Simulation summary

A neutral Zn_Sn center in Mg3ZnSn2O8 (Imm2) (supercell of 28 atoms) was studied in r2SCAN, where its theoretical widest gap near the Fermi level equals 2.428 eV and its theoretical gap between filled and empty levels equals 0.000 eV.

Within TASK, wolframite InTaO4 (P2/c) is found to have a theoretical widest gap near the Fermi level of 4.974 eV and a theoretical gap between filled and empty levels of 4.974 eV.

A S_O center (site 1 of 4) in KLa2TaO6 (C2/m) (on 1 of 24 sublattice sites) was studied in HSE06, where its theoretical widest gap near the Fermi level equals 4.457 eV and its theoretical gap between filled and empty levels equals 4.457 eV.

In experiments on undoped Cu2CdSnS4 (I-42m), the optical gap is 1.37 eV. A Mn_Sn center in stannite Cu2CdSnS4 (I-42m) (on 1 of 4 sublattice sites) was studied in HSE06 (remark: doubtful: the moment doesn't fit the electron count, so bands are partly filled on this k-mesh), where its theoretical widest gap near the Fermi level equals 0.834 eV, its theoretical gap between filled and empty levels equals 0.000 eV, its net spin moment of the cell equals 3.248 μB and its largest spin moment on one atom equals 4.135 μB.

Within optB88-vdW, Al7P3As3Sb (Imm2) is found to have a theoretical widest gap near the Fermi level of 0.978 eV and a theoretical gap between filled and empty levels of 0.978 eV.

A neutral Hg vacancy (site 2 of 2) in Hg3ZrSe2Cl6 (P21/c) (24-atom cell) was studied in rVV10 (remark: doubtful), where its theoretical widest gap near the Fermi level equals 1.535 eV.

When undoped Ag2GeS3 (Cmc21) is measured, the band gap is 1.98 eV (optical absorption edge). Within HSE06, a Hg_Ag center (site 1 of 2) in Ag2GeS3 (Cc) (on 1 of 12 sublattice sites) is found to have a theoretical widest gap near the Fermi level of 1.119 eV and a theoretical gap between filled and empty levels of 0.000 eV.

A Zr_Sr center in SrWO4 (C2/c) (on 1 of 4 sublattice sites) was studied in RS-DDH (remark: doubtful: the moment doesn't fit the electron count, so bands are partly filled on this k-mesh), where its theoretical widest gap near the Fermi level equals 3.084 eV, its theoretical gap between filled and empty levels equals 0.000 eV, its net spin moment of the cell equals 1 μB and its largest spin moment on one atom equals 0.725 μB.